Simulation summary

YPt3 (space group P63/mmc), no spin; r²SCAN; mean atomic volume: 17.4 Å^3/atom [experimental value: YPt3 (Pm-3m): volume 16.84 Å³/atom (diffraction)]
IrRu (space group Pmma); r²SCAN; magnetic moment per atom: 0.00 μB per atom
SnPdF8 (100) surface (space group C2/m); HSE06, with the vacuum from r²SCAN+rVV10; ionisation potential at the HSE06 level: 11.11 eV; HSE06 electron affinity: 8.43 eV
Li3TeI (space group P-3m1); HSE06; theoretical electronic band gap: 2.99 eV